Cr1 Rb3 Se4 in Fmm2, orthorhombic; r2SCAN; theoretical energy gap: 0.00 eV
LuAuS2 in R-3m; r2SCAN; formation energy per atom: -1.46 eV atom⁻¹
Na1 O6 Te1 V1 in P3, trigonal; PBEsol; magnetic moment: 0.00 Bohr magnetons per atom
B2 Eu3 Pt7 in R3̄m, rhombohedral; r2SCAN; calculated density: 14.99 g/cc; signed distance to the hull of all other phases (positive above): -18 meV atom⁻¹; atomization energy per atom: 5.82 eV atom⁻¹; electronic density of states at the Fermi level N(EF): 0.56 per eV per atom
Br2 Cl6 Mo1 Zr1 in P2, monoclinic; r²SCAN+U+rVV10; calculated density: 3.35 g/cc
Au1 Ba2 P1 in Cmcm, orthorhombic; r2SCAN; calculated density: 6.78 g/cc; atomization energy per atom: 3.76 eV atom⁻¹
Bi2 Ge2 Te5 in P3m1, trigonal; r2SCAN; formation energy per atom: -0.14 eV atom⁻¹ [expt.: Bi2 Ge2 Te5 (P-3m1): formation enthalpy -210 kJ/mol, or -0.2418 eV/atom (powder, 298 K, EMF of concentration cells)]
In1 K1 Se2 in R3̄m, rhombohedral; r²SCANh; magnetic moment: 0.00 Bohr magnetons per atom
ordered Ca₂CdAs₀.₅P₁.₅ in Cm, monoclinic; r2SCAN; theoretical energy gap: 1.61 eV
HBO in R32; HSE06; theoretical minimum direct energy gap: 7.21 eV
Y2ZrO5 in C2/c; r2SCAN; calculated density: 5.30 g/cc; signed distance to the hull of all other phases (positive above): 85 meV atom⁻¹; atomization energy per atom: 7.28 eV atom⁻¹
Na4Li6Cr5F24 in Fddd; r²SCAN+U (remark: the magnetic order is undecided); maximum on-site magnetic moment: 3.32 μ_B; magnetization: 0.41 T
F6 Mn1 Na1 Tl2 in I4/mmm, tetragonal; r²SCAN+U (remark: the magnetic order is undecided); maximum on-site magnetic moment: 3.30 μ_B; magnetization: 0.31 T; ferromagnetic stabilization energy relative to the lowest competing magnetic order: 0.0 meV per magnetic atom
Ba1 Hg1 Te2 in R3̄m, rhombohedral; r²SCAN+rVV10; calculated density: 4.69 g/cc; signed distance to the hull of all other phases (positive above): 190 meV atom⁻¹; atomization energy per atom: 2.95 eV atom⁻¹
Ba1 Sn3 in P6₃/mmc, hexagonal; r2SCAN; magnetic moment: 0.00 Bohr magnetons per atom
SiH₂F₂·H₂O in P2₁, monoclinic; r²SCAN+D4; volume per atom: 10.8 Å³/atom